At the PBEsol+D3 level, Sn6SiGe3 in R3m, #160 (remark: doubtful: it includes the strain energy of another functional's geometry) shows an energy of mixing ΔE_mix (reference states: Sn3Ge2 and Sn3Si2, both in space group R3m) of -0.471 meV atom⁻¹. According to PBEsol0, In2GaAlAs4 in P3m1, #156 has a calculated lowest direct bandgap of 1.175 eV. According to r2SCAN+rVV10, CdZn3Se3Te in P3m1, #156 has a formation energy from the elements of -0.7 eV atom⁻¹. According to TM, MgCo2B2 in I4/mmm, #139 has a formation energy from the elements of -0.3 eV atom⁻¹. At the optB88-vdW level, rhombohedral GeTe ([0001]–[1-100] shear strain: +1.5%) shows a lowest optical phonon frequency at Γ (imaginary shown as negative) of 96.19 cm-1. According to r2SCAN+SOC, CaHfPt2Sn in I-4m2, #119 (at the lattice parameters of CaTiPt2Sn) has an electronic density of states near the Fermi level (within about 0.2 eV) of 0.542 states/eV per atom. At the HSE06 level, MgTi2Ir in Fm-3m, #225 (at the lattice parameters of MgSc2Ir) shows a calculated bandgap energy of 0.0 eV. In experiments on unstrained MgWO4 (P2/c), the volume is 10.98 Å³/atom (diffraction). At the HSE06 level, wolframite-type MgWO4 ((001) biaxial strain, ε = +1%) shows a mean atomic volume of 11 A^3/atom. At the PBEsol level, LuGa3SiGe3O14 in C2/m, #12 shows a mean atomic volume of 10 A^3/atom. According to HSE06+BSE, SnAs2O6F2 in P-3m1, #164 has a binding energy of the first direct exciton of 1.078 eV and a n at 589 nm including e–h interaction of 1.711. As measured, unstrained ZrPt3 (Pm-3m) has a volume of 15.88 Å³/atom (diffraction). At the LDA level, L12 ZrPt3 in Pm-3m (+1.5% biaxial strain in the (001) plane) shows a mean atomic volume of 16 A^3/atom. At the PBEsol+D3(BJ) level, MgAl2S4 in P-42m, #111 (remark: without LO-TO splitting) shows a maximum zone-center phonon frequency (no LO-TO splitting) of 497 cm-1.